NbTiMoS₆ (space group P3m1); r²SCAN+D3(BJ) (remark: doubtful: the average over energy may be far from the value at the Fermi level itself, and can even change the other way); density of states within about 0.2 eV of the Fermi level: 0.435 states/eV per atom
hexagonal ZnS; PET-OMat-S (machine-learned potential); elastic constant C44: 30.06 GPa; Poisson's ratio (Hill average): 0.294; longitudinal speed of sound in a polycrystal: 5.468 km/s; transverse speed of sound in a polycrystal: 2.951 km/s; elastic Debye temperature: 359.9 K [lab value: C44 = 28.6 GPa, Poisson's ratio = 0.31 (single crystal); ZnS (cubic, F-43m): Debye temperature = 315 K (300 K); ZnS (sphalerite, F-43m): longitudinal speed of sound = 5.38 km/s (isotropic polycrystalline average), transverse speed of sound = 2.56 km/s (mean value for mineral)]
FeMn (space group R3̄m); PBEsol (remark: not the ground state; doubtful); energy of formation: 0.02 eV per atom
Mg₃ZnO₄ (space group R3̄m); HSE06 (remark: doubtful: it includes the strain energy of another functional's geometry); energy of formation: -2.50 eV per atom
Tl2MgBr2Cl2 (space group I4/mmm); HSE06; density: 5.226 g/cm³; mean distance to the nearest neighbour: 2.808 Å; lattice constant a: 4.982 Å; lattice constant c: 16.99 Å; mean distance from the Tl site to its 9 nearest neighbours: 3.487 Å
Al₄PAs₃ (space group Amm2); PET-OMAD-S (machine-learned potential); bulk modulus: 71 GPa
Ag₆HgGa (space group P4/mmm); PBEsol; energy of formation: -0.02 eV per atom
MoTlOF₂ (space group Imma), C2/m-ordered; PBEsol; density of states within about 0.4 eV of the Fermi level: 0.457 states/eV per atom; energy relative to the P4/mmm order: -61.42 meV/atom
V₄GaC₂As (space group P6̄m2); HSE06; volume: 11.5 Å³ per atom
CdGe₂O₂Cl₂ (space group C2/m), lattice fixed to that of CdSn₂O₂Cl₂; HSE06; computed band gap: 3.47 eV
BSb (space group P4₂/mnm), [110], [001] shear strain component = +3.6%; PBEsol; mean electron mass: 0.36 electron masses
Ti₂WCr₃ (space group P4/mmm); vdW-DF-cx; density of states within about 0.2 eV of the Fermi level: 1.224 states/eV per atom; spin polarisation near the Fermi level: -28.72 %; largest spin moment on one atom: 1.356 μB
BaSrPb4O6 (space group Amm2); TASK (remark: doubtful); hole mass (harmonic mean over directions): 0.784 m_e
YAgSTe (space group R3̄m), lattice fixed to that of YAuSTe; r²SCAN+rVV10; hole mass (harmonic mean over directions): 0.191 m_e
Co₂Ni₃Al₃ (space group P4/mmm); PBEsol+DMFT; largest lasting moment of a d shell in the paramagnet: 0.430 μB; largest instantaneous moment of a d shell: 1.435 μB; mass enhancement of the quasiparticles: 1.672
Ta₂Pd₂GeSi (space group Pmc2₁); PBEsol+SOC; density of states within about 0.4 eV of the Fermi level: 0.534 states/eV per atom
MgMn₄S₃Se₂ (space group R3m); PBEsol (remark: not the ground state; without LO-TO splitting); top optical phonon: 338 cm⁻¹
BaMgAg₂Al (space group I4̄m2); WC; computed band gap: 0.00 eV
Lu₅HfN₆ (space group C2/m), lattice fixed to that of Sc₅HfN₆; r²SCAN; mean distance to the nearest neighbour: 2.218 Å; mean distance from the Lu site to its 6 nearest neighbours: 2.266 Å
ZrFe₂Ge (space group Fm3̄m); vdW-DF (remark: without LO-TO splitting); top optical phonon: 246 cm⁻¹
Cs2MnI6 (space group Fm-3m); HSE06; largest spin moment on one atom: 4.044 μB
KFeP (space group P4/nmm), external pressure of 1.5 GPa; HSE06; computed band gap: 0.00 eV
Sr₄AuZn₃ (space group Pmm2), -3% (001) biaxial strain, out-of-plane dimension fixed; r²SCAN+D4+SOC; density of states within about 0.2 eV of the Fermi level: 0.712 states/eV per atom
VMoSi₃C₅ (space group P3m1); HSE06; density of states within about 0.2 eV of the Fermi level: 0.191 states/eV per atom
TiSiP (space group P4/nmm); PBEsol; elastic constant C33: 301.6 GPa; elastic constant C44: 65.03 GPa; Poisson's ratio (Hill average): 0.232; longitudinal speed of sound in a polycrystal: 8.246 km/s; transverse speed of sound in a polycrystal: 4.872 km/s; elastic Debye temperature: 660.9 K
Mn₂CoGe (space group P4/mmm); BEEF-vdW; net moment: 1.44 μB per atom [lab value: Mn2CoGe (F-43m): saturation moment per atom = 0.7475 μB (polycrystal, 5 K, SQUID)]
Mg₂Cd₃S₃Te₂ (space group R3m); TASK; hole mass (harmonic mean over directions): 0.416 m_e
Rh₃Zn (space group Imm2), +1.5% (100) biaxial strain, out-of-plane dimension fixed; v2-sregTM; computed band gap: 0.00 eV
TaZnAl₂ (space group I4̄m2); PBEsol; lowest optical phonon at the zone centre (negative if imaginary): 134.4 cm⁻¹
Be2HgZnSeTe3 (space group Pmm2); B1WC; computed band gap: 1.84 eV
MoPt2Se6 (space group C2/m); LDA; density of states within about 0.2 eV of the Fermi level: 0.556 states/eV per atom; spin polarisation near the Fermi level: 11.17 %; largest spin moment on one atom: 0.986 μB
VTaSiC₃ (space group P3m1), +0.5% [11̄00] uniaxial strain; LAK; density of states within about 0.2 eV of the Fermi level: 0.412 states/eV per atom